First-principles data

Crystal, Symmetry, Case, Functional, Volume [Å³ per atom], measured
InPt3Co12, "Im-3m, no. 229", -, DFT-r2SCAN, 12.4, -
RbPt2In2, I4/mmm, no spin, DFT-r2SCAN, 24.4, -
HgYCsO3, "Cmcm, no. 63", -, r²SCAN+rVV10, 20.5, -
kapellasite (Cu3ZnO6H6Cl2), -, -, r²SCAN+rVV10, 10.7, Cu3ZnO6H6Cl2 (R-3m): volume 10.54 Å³/atom (diffraction)
kieserite-type MgSeO4·H2O, C2/c, -, DFT-r2SCAN, 10.7, -
InZn2AgTe4, "I-42m, no. 121", -, HSEsol, 30.3, -
Cr3Ag2Cs2O11, "P1, no. 1", -, r²SCAN+U, 20.8, -
RuAgF6, "P42/mcm, no. 132", -, DFT-r2SCAN, 13.8, -
MoCrO3, "R3c, no. 161", -, DFT-r2SCAN, 10.6, -
PtThP, "P-6m2, no. 187", -, DFT-PBEsol, 19.8, -
ThP2S6, "P42/m, no. 84", -, r²SCAN+rVV10, 26.2, -
Rh2CuSi, Pnma, -, DFT-r2SCAN, 13.1, -
PtK2P2, "Cmcm, no. 63", -, DFT-r2SCAN, 25.9, -
Ti2TcAl, P4/mmm, -, DFT-r2SCAN, 15.4, -
Cr3ScMg2S8, "R-3m, no. 166", -, DFT-r2SCAN, 19.5, -
AlMg3NaS5, "Cm, no. 8", -, r²SCAN+rVV10, 17.5, -
Co3FeP4, "Pmc21, no. 26", -, DFT-PBE, 11.4, -
Pd6Pm2B, "P4/mmm, no. 123", -, DFT-r2SCAN, 16.9, -
AcLiF4, "I41/a, no. 88", -, r²SCAN+rVV10, 14.5, -
cubic Laves phase LuCo2, Fd-3m, -, DFT-r2SCAN, 14.6, volume 15.06 Å³/atom (diffraction)
Cd2FeOCl5, C2/m, -, r²SCAN+U, 26.6, -
CaCO3, C2, -, r²SCAN0, 12.3, volume 12.37 Å³/atom (diffraction)
C28P2OCl6, "P3, no. 143", spin polarisation off, r²SCAN+rVV10, 13.4, -
Nb9Se, "Cmcm, no. 63", -, r²SCAN+rVV10, 17.8, -
LuYb3CeO5, "R3m, no. 160", -, r²SCAN+U, 13.9, -
TcTiPb2O6, "C2/m, no. 12", -, DFT-HSE06, 12.3, -
Tl3Lu, "I4/mmm, no. 139", -, DFT-r2SCAN, 26.2, Tl3Lu (Pm-3m): volume 24.94 Å³/atom (diffraction)
Ni2UH6, "P6/mmm, no. 191", spin polarisation off, DFT-r2SCAN, 7.2, -
Ba5Te3I4, "C2/m, no. 12", -, DFT-r2SCAN, 47.7, -
Sn3Ir2Te3, R-3, -, DFT-r2SCAN, 26.1, -
LaCrO4, P6222, -, r²SCAN+U, 17.5, -
H3PO, "R3m, no. 160", -, r²SCAN+D4, 11.4, -